Simulation summary

With r2SCAN+rVV10, we obtain for ScZrNi2Sn2 (space group R3m) a volume of 19.0 Å³ per atom.
Calculations on Fe2Co5Al (space group Pbam) with r²SCAN yield a volume of 11.4 Å³ per atom.
Calculations on HfZr5N3 (space group Cmmm) with r²SCAN yield a volume of 16.0 Å³ per atom.
Calculations on MnFe4Ga (space group P-1) with r²SCAN yield a volume of 12.5 Å³ per atom.
With DFT-LDA, we obtain for ilmenite-type NaNbO3 a volume of 12.2 Å³ per atom. Measurements on NaNbO3 (R-3) find a volume of 12.83 Å³/atom (diffraction).
Calculations on Sr3Ca4Co4Ge(PO4)8 (space group P1) with r2SCAN+U yield a volume of 12.7 Å³ per atom.
With r2SCAN+rVV10, we obtain for Rb3Nb(O2)4 (space group I-42m) a volume of 16.2 Å³ per atom.
Calculations on MgC2 (space group Pmn21) (no spin) with r2SCAN+rVV10 yield a volume of 12.7 Å³ per atom.